1. manganese tantalum oxide (Mn3TaO8) (C2/m): HSE06 cell volume per atom 10.1 Å³/atom
2. cesium iron telluride (CsFe4Te4) (Pmmm): r²SCAN cell volume per atom 31.9 Å³/atom
3. Zn6Mn5Ge2SiN14 (P1): r²SCAN cell volume per atom 11.2 Å³/atom
4. LiNiCr(PO4)2 (Cm): r2SCAN+U cell volume per atom 10.0 Å³/atom
5. potassium magnesium aluminum arsenide (KMgAlAs2) (Cccm): HSE06 cell volume per atom 25.9 Å³/atom
6. CaGa2O4 (P21/c): r²SCAN cell volume per atom 13.0 Å³/atom; vs experimental value: volume = 13.29 Å³/atom (diffraction)
7. bismuth telluride (Bi4Te) (P3m1): r2SCAN+rVV10 cell volume per atom 34.8 Å³/atom
8. Sc2Hf5N8 (I4/mmm): GGA-PBEsol cell volume per atom 11.9 Å³/atom
9. NaSc2AsS2 (R-3m): r2SCAN+rVV10 cell volume per atom 20.3 Å³/atom
10. LaZr6Ni7In3Bi4 (R3): r²SCAN cell volume per atom 20.4 Å³/atom
11. TcGa2Sn intermetallic (P21/c): r2SCAN+rVV10 cell volume per atom 19.5 Å³/atom
12. greenockite (CdS): HSE06+D3 cell volume per atom 24.5 Å³/atom; vs experimental value: volume = 25.12 Å³/atom (diffraction)
13. Ag2PSe3 (C2/m): r²SCAN cell volume per atom 24.4 Å³/atom; vs experimental value: Ag2PSe3 (P212121): volume = 22.54 Å³/atom (diffraction)
14. CaLu3CO3 (R3m): r²SCAN cell volume per atom 13.7 Å³/atom
15. titanium indium phosphide (Ti2InP) (P63/mmc): r²SCAN cell volume per atom 18.1 Å³/atom
16. In2Ga5Sb3Te6 (F222): HSE06 cell volume per atom 32.8 Å³/atom